## Fe2WV in P4/mmm
DFT-r2SCAN results
remark: metallic, and in good metals electrons carry most of the heat
ratio of bulk to shear moduli (K/G): 2.02
v_l: 5.22 km s⁻¹
v_t: 2.85 km s⁻¹
average sound velocity: 3.18 km s⁻¹
Debye characteristic temperature: 401 K
minimum lattice thermal conductivity κ_min: 1.1 W m⁻¹ K⁻¹

## CrInScF6 in C2
r2SCAN+U results
m*_h (5° off [10−1]): 23 m₀
b-axis hole effective mass: 35 m₀

## AuCu6Pd3 in P2_1/m
DFT-r2SCAN results
intraband plasma frequency: 5.78 eV
rms Fermi velocity ⟨v_F²⟩^(1/2): 7.56 ×10⁵ m/s
resistivity–mean free path product (ρλ): 11.9 ×10⁻¹⁶ Ω m²
lowest plasma frequency ω_p: 5.54 eV
maximum plasma frequency: 6.17 eV
ρλ along the most favorable axis: 11.0 ×10⁻¹⁶ Ω m²

## Mg2WIr5B2 in P4/mbm
DFT-r2SCAN results
imaginary dielectric function ε_2 (interband only) at 0.5 eV: 14
imaginary dielectric function ε_2 (interband only) at 0.75 eV: 24
imaginary dielectric function ε_2 (interband only) at 1 eV: 25
imaginary dielectric function ε_2 (interband only) at 1.25 eV: 34
imaginary dielectric function ε_2 (interband only) at 1.5 eV: 27
imaginary dielectric function ε_2 (interband only) at 2 eV: 19

## ZnCuPdZr in F-43m
DFT-r2SCAN results
⟨V_Bader⟩(Zr): 13.4 Å³
⟨V_Bader⟩(Pd): 19.9 Å³
⟨V_Bader⟩(Cu): 15.3 Å³
⟨V_Bader⟩(Zn): 13.9 Å³

## AuPdRhTi in Pmmm
DFT-r2SCAN results
formation enthalpy: -0.58 eV atom⁻¹

## barytocalcite BaCaC2O6
DFT-r2SCAN results
pressure coefficient of the band gap dE_g/dP: -4.3 meV/GPa
calculated ∂E_g/∂(ln V): 0.26 eV
calculated logarithmic volume derivative of the minimum direct bandgap: 0.44 eV
bulk modulus −V(∂P/∂V): 60.5 GPa
observed: bulk modulus = 57 GPa (barytocalcite, monoclinic, single crystal, 300 K, high-pressure single-crystal and powder XRD)

## V3O4F2 in Pmn2_1
r2SCAN+U results
depth of the opposite-spin VBM below the overall VBM: 2.36 eV
energy separation between the spin-up and spin-down conduction band minima: 1.26 eV